formula  symmetry  system  method  remark  result  lab value
La2GaAl2Si3  Pm  -  r²SCAN  doubtful  La2GaAl5–La2GaSi5 mixing energy (Amm2 endmembers as reference) -22.73 meV per atom  -
tetragonal ordered Ta2W2.5Mo0.5  P4/mmm  -  r²SCAN  -  mean atomic volume 16.6 Å³ per atom  -
rhombohedral BeZn3Se4  R3m  Cl_Se (site 4 of 4), 1 in every 16 substituted  MACE-MPA-0 (machine-learned potential)  -  substitution energy 0.25 eV  -
monoclinic Ba3Au4Cu2(110) surface  C2/m  thickness t = 8.5 Å  r2SCAN+SOC  -  D(E) averaged from about 0.2 eV below to about 0.2 eV above EF 0.387 states/eV per atom  -
hexagonal BaAg2(11-20) surface  P6/mmm  thickness t = 14.4 Å  mBEEF  -  D(E) averaged from about 0.2 eV below to about 0.2 eV above EF 0.350 states/eV per atom  -
MgCdZnTe3  Imm2  -  PET-OMat-S (machine-learned potential)  without LO-TO splitting  ω_max(Γ) 264 cm^-1  -
tetragonal V2NiCu(110) surface  P4/mmm  thickness t = 8.8 Å  LDA  doubtful: it includes the strain energy of another functional's geometry  γ_surf 2.77 J m-2  -
orthorhombic Al2BAs3(010) surface  Imm2  thickness t = 5.7 Å  HSE12  -  calculated smallest direct gap 1.254 eV  -
rhombohedral lithium antimonate(11-20) surface  R-3c  thickness t = 5.2 Å  GGA-PBEsol  -  conduction band minimum below the vacuum level 5.61 eV  -
monoclinic Sr2Ag2ZrS5  C2/m  -  SevenNet-0+D3(BJ) (machine-learned potential)  -  B0 64 GPa  -
monoclinic MgPb3S3Se(010) surface  Cm  thickness t = 6.1 Å  HSE06  -  γ_surf 0.50 J m-2  -
cubic MnCoPtGa(110) surface  F-43m  thickness t = 6.3 Å  GGA-PBEsol  -  magnetic moment per atom 1.22 μB/atom  -
orthorhombic NaBi3O4Br2(110) surface  Amm2  thickness t = 5.9 Å  r2SCAN+D4  doubtful: it includes the strain energy of another functional's geometry  γ_surf 0.69 J m-2  -
monoclinic ordered In0.25Ga0.75P0.75As0.25  Cm  Si_P (site 2 of 4), 1 in every 12 substituted  r²SCAN  doubtful  substitution energy 1.89 eV  -
rhombohedral lead metastannate  R-3c  -  GGA-PBEsol  -  mean atomic volume 13.5 Å³ per atom  PbSnO3 (Fd-3m): volume = 15.39 Å³/atom (diffraction)
tetragonal ordered In0.6Ga0.4Sb  I-4m2  -  HSE06  -  calculated smallest direct gap 0.324 eV  -
orthorhombic YWN3  Cmcm  -  WC  doubtful: it includes the strain energy of another functional's geometry  formation energy -1.34 eV per atom  -
monoclinic Fr4NaAg3S4  C2/m  -  GGA-PBEsol  -  polycrystalline shear wave velocity 1.036 km s⁻¹; Debye temperature from elastic constants 106.7 K  -
Sr2Zn2Sb2O  P63/mmc  B substituting for Zn, 1 in 12  GGA-PBEsol  -  substitution energy 1.65 eV  -
orthorhombic BiSeO3Cl  P212121  Sb_Se, 1 in every 4 substituted  HSE06  -  substitution energy 0.26 eV  -
tetragonal ZrTa2Fe3  P4/mmm  -  SevenNet-l3i5 (machine-learned potential)  -  isotropic shear modulus μ (Hill approximation) 28.05 GPa; isotropic Young's modulus in the Voigt–Reuss–Hill (VRH) scheme 79.96 GPa; second-order elastic constant C11 242.9 GPa; second-order elastic constant C12 154.6 GPa; second-order elastic constant C13 139.9 GPa; second-order elastic constant C33 245.0 GPa  -
cubic ordered TiMnCoSn0.75Ge0.25  P-43m  -  BLYP  doubtful: it includes the strain energy of another functional's geometry  formation energy -0.11 eV per atom  -
titanite-type CaGe2O5  C2/c  -  LDA  -  calculated maximum gap around the Fermi energy 2.762 eV; calculated occupied-unoccupied gap 2.762 eV  -
monoclinic Sr2O5I  C2  -  MACE-MPA-0 (machine-learned potential)  -  formation energy -1.91 eV per atom  -
Cd4Zn2STe5  P1  Ga substituting for Zn (site 1 of 2), 1 in 6  AK13  -  calculated maximum gap around the Fermi energy 1.367 eV; calculated occupied-unoccupied gap 0.000 eV  -
trigonal Au3Ag5In4  P3m1  v_In^{0} (site 3 of 4), 48-site supercell  GGA-PBEsol  -  D(E) averaged from about 0.4 eV below to about 0.4 eV above EF 0.292 states/eV per atom  -
GeSi5C2  P3m1  P substituting for C (next to 4 Si), 1 in 8  HSE06  -  D(E) averaged from about 0.4 eV below to about 0.4 eV above EF 0.125 states/eV per atom  -
δ′-dititanium nitride  -  Nb_Ti, 12.5% Nb doping  r²SCAN  -  D(E) averaged from about 0.4 eV below to about 0.4 eV above EF 0.501 states/eV per atom  -
orthorhombic Cs2Pt2NiSe4(110) surface  Fmmm  thickness t = 5.7 Å  HSE06  -  conduction band minimum below the vacuum level 3.40 eV  -
triclinic PdAgF6  P-1  -  GGA-PBEsol  doubtful: the average over energy may be far from the value at the Fermi level itself, and can even change the other way  D(E) averaged from about 0.4 eV below to about 0.4 eV above EF 0.591 states/eV per atom  -
hexagonal PtAuAg2(11-20) surface  P-6m2  thickness t = 7.0 Å  EAM (force field)  -  γ_surf 1.43 J m-2  -
tetragonal Sc3HfCu2  P4/mmm  Sc_Hf^{0}, 24-atom simulation cell, with respect to the elemental phases  r²SCAN  -  E_f 0.07 eV  -